Computed values

Calculations on Nd3PbN [Pm-3m] with HISS yield a calculated band gap of 0.00 eV.
Calculations on Cd2HgSe3 [Cc] (under biaxial strain of -1.5% in the (001) plane) with Stillinger-Weber (force field) yield a V/N of 27.3 Å3/atom.
Calculations on Sr2NbO4 [I4/mmm] (+2% uniaxial strain along [110]) with HSEsol (remark: without LO-TO splitting) yield a highest Γ-point phonon frequency of 629 1/cm.
With GGA-PBEsol, we obtain for ordered Cs1.5K0.5S [P-4m2] a bulk modulus B of 16 GPa.
With GGA-PBEsol, we obtain for Ru2NiAl3 [P4/mmm] (remark: without LO-TO splitting) a highest Γ-point phonon frequency of 364 1/cm.
Calculations on KBa2ReO6 [Fm-3m] with HSE yield a crystallographic density D_x of 6.134 g/cm3, an average distance from each atom to its closest neighbor of 2.168 angstrom, a lattice parameter a of 8.642 angstrom and a ⟨d_NN⟩ (K site, 6-fold coordination) of 2.451 angstrom.
With LDA, we obtain for palladium dioxide [P63mc] an effective mass of electrons of 0.75 m₀.
Calculations on MnFeSe2 [P-4m2] (at the lattice parameters of MnFeS2) with rVV10 (remark: doubtful) yield a density of states N(E) averaged over approximately E_F ± 0.2 eV of 0.614 states/eV per atom, a mean Fermi speed of 0.922 10⁵ m/s, an electron spin polarization in an energy window around E_F of 47.66 % and a largest single-site spin moment (m_max) of 2.959 μ_B.
With HSE, we obtain for InGa3AlAs5 [R3m] a formation energy from the elements of -0.46 eV per atom.
With r²SCAN+D3(BJ), we obtain for selenium oxydifluoride [Pca21] a lowest zone-centre optic mode frequency (negative when imaginary) of 44.83 1/cm.
With GGA-PBEsol, we obtain for TiCo2P2 [P-3m1] a V/N of 12.6 Å3/atom.
Calculations on SnGeSSe3 [P3m1] with LDA (remark: doubtful: it includes the strain energy of another functional's geometry) yield a formation energy from the elements of -0.25 eV per atom.
Calculations on MgZn2O3 [I4/mmm] (+1.6% biaxial strain in the (001) plane) with B1WC yield a calculated minimum direct band gap of 4.023 eV. In experiments on MgZn2O3 (alloy, P63mc), the band gap is 3.99 eV (film, optical transmission).
Calculations on MgIrRhAl [F-43m] with HSE yield a formation energy from the elements of -0.96 eV per atom.
Calculations on ordered Mg0.75Cd0.25O [P-6m2] with BEEF-vdW yield a c13 of 75.61 GPa, a c33 of 178.6 GPa, a c44 of 70.73 GPa, a Voigt-Reuss-Hill Poisson ratio ν_VRH of 0.335, a longitudinal sound speed in the polycrystalline material of 6.503 km s⁻¹ and a transverse elastic wave velocity in the polycrystal of 3.239 km s⁻¹.
Calculations on Nb2Mo3N5 [P-6m2] (at the lattice parameters of W2Mo3N5) with HSE yield a calculated band gap of 0.00 eV.